Within PET-OMAD-S (machine-learned potential), HfCoNiSi<sub>3</sub> (R3m) ((0001) in-plane biaxial strain of +0.5%) is found to have an atomic volume of 14.4 Å^3/atom.
KMgBi (P4/nmm) was studied in HSE06 hybrid DFT, where its atomic volume equals 33.8 Å^3/atom.
As measured, YN (Fm-3m) has a volume of 14.50 Å³/atom (diffraction). Within SevenNet-0 (machine-learned potential), yttrium nitride (P6<sub>3</sub>/mmc) is found to have an atomic volume of 17.4 Å^3/atom.
MgZn2AsClI2 (#6) was studied in vdW-DF-C09, where its atomic volume equals 28.5 Å^3/atom.
Within DFT (PBEsol), SnGeSSe (R3m) (0.5 GPa) is found to have an atomic volume of 22.5 Å^3/atom.
Experimentally, unstrained MgV2O6 (C2/m) has a volume of 11.28 Å³/atom (diffraction). magnesium metavanadate (C2/m) ((010) in-plane biaxial strain of -0.8%) was studied in r2SCANh, where its atomic volume equals 12.6 Å^3/atom.
SrCaNI (R3m) was studied in BLYP+D3(BJ), where its atomic volume equals 24.0 Å^3/atom.
CaSnTe<sub>2</sub> (P4/mmm) was studied in DFT (PBEsol), where its atomic volume equals 31.3 Å^3/atom.